First-principles data

At the PBEsol level, K2TaPO6 (Fm-3m) shows a polycrystalline shear modulus in the Voigt-Reuss-Hill approximation of 155.7 GPa, a VRH-averaged elastic modulus E of 378.1 GPa, a second-order elastic constant C11 of 417.4 GPa, a second-order elastic constant C12 of 121.8 GPa and a second-order elastic constant C44 of 161.2 GPa.

At the PBE level, delta-MoN (P63mc) (biaxial ε∥ = +1%, (0001) plane) shows a V/N of 10 Å^3/atom. In experiments on unstrained MoN (P63mc), the volume is 10.01 Å³/atom (diffraction).